At the evGW0 from PBE level, half-Heusler BiMgLi shows a minimum vertical QP gap in eigenvalue-only self-consistent GW with fixed W (evGW0) of 1.24 eV. As measured, it has a band gap of 0.4 eV (antifluorite type).
According to evGW0 from r2SCAN, PbFCl-type zirconium oxysulfide has a minimum vertical QP gap in eigenvalue-only self-consistent GW with fixed W (evGW0) of 1.92 eV.
According to evGW0 from r2SCAN, Zr2Li6O7 (C2/c) has a minimum vertical QP gap in eigenvalue-only self-consistent GW with fixed W (evGW0) of 6.95 eV.
According to evGW0 from r2SCAN, LiAlW2O8 (P-4m2) has a minimum vertical QP gap in eigenvalue-only self-consistent GW with fixed W (evGW0) of 7.27 eV.
According to evGW0 from r2SCAN, cesium dibromochloride (Pmc2_1) has a minimum vertical QP gap in eigenvalue-only self-consistent GW with fixed W (evGW0) of 4.96 eV.
According to evGW0 from r2SCAN, sodium metavanadate (P2_1/m) has a minimum vertical QP gap in eigenvalue-only self-consistent GW with fixed W (evGW0) of 6.20 eV. Experimentally, NaVO3 (C2/c) has a band gap of 3.1 eV (powder, 295 K, diffuse reflectance).
At the evGW0 from r2SCAN level, CaBaPCl (R3m) shows a minimum vertical QP gap in eigenvalue-only self-consistent GW with fixed W (evGW0) of 2.92 eV.
At the evGW0 from r2SCAN level, defect chalcopyrite HgGa2Se4 (I-4) shows a minimum vertical QP gap in eigenvalue-only self-consistent GW with fixed W (evGW0) of 2.20 eV. In experiments on HgGa2Se4 (I-4), the smallest direct gap is 1.95 eV (thiogallate, 300 K, optical).
According to evGW0 from r2SCAN, thallium pyrovanadate (P-3m1) has a minimum vertical QP gap in eigenvalue-only self-consistent GW with fixed W (evGW0) of 4.54 eV.
According to evGW0 from PBE, double perovskite cesium silver indium bromide has a minimum vertical QP gap in eigenvalue-only self-consistent GW with fixed W (evGW0) of 1.74 eV. When Cs2AgInBr6 (Fm-3m) is measured, the optical gap is 2.36 eV (powder, diffuse reflectance).